r2SCAN run on BaSr(CO3)2 in Pmn2_1 finished: mass density = 4.05 g/cm^3, cohesive energy of the solid = 6.06 eV atom⁻¹
HSE06 run on K2Ni3S4 in Fddd finished: computed VBM–CBM gap = 2.17 eV
r2SCAN run on SrReN3 in R3m (remark: the crystal is unstable) finished: −ΔE_rxn for O2 uptake = 7.20 eV per molecule
r²SCAN+rVV10 run on NaCl-type CsF finished: average volume per atom = 26.3 Å³/atom; vs experimental value: volume = 27.11 Å³/atom (diffraction)
r²SCAN+rVV10 run on LuF3 in P6_3/m finished: net magnetization = 0.00 Bohr magnetons per atom
r²SCAN+D3 run on MgAl2O3(OH)2 in C2/m finished: net magnetization = 0.00 Bohr magnetons per atom
r²SCAN+rVV10 run on Ta9C3P2S3 in P3m1 finished: average volume per atom = 15.0 Å³/atom
r2SCAN run on NaBiTc2O6 in R3 finished: formation energy per atom = -1.61 eV atom⁻¹
r2SCAN run on Co2GaS3Cl in Cm finished: mass density = 3.63 g/cm^3, cohesive energy of the solid = 3.86 eV atom⁻¹
r2SCAN run on Li2IrO4 in P2/c finished: average volume per atom = 10.6 Å³/atom
HSE06 run on CsInH2 in Cmcm finished: computed VBM–CBM gap = 1.37 eV
PBEsol+DMFT at 600 K with a fixed double counting, paramagnetic run on Sc3Fe2Si3 in Cmcm, double counting: fixed, kelvin: 600 finished: band gap of the paramagnetic state from DMFT = 0.0 eV, m*/m_DFT from DMFT = 1.3, Sommerfeld constant per formula unit calculated within DMFT = 11.8 mJ/(mol K²), largest persistent on-site moment along one axis in the paramagnetic DMFT solution = 0.4 μ_B, largest unscreened (instantaneous) local moment along one axis within DMFT = 1.80 μ_B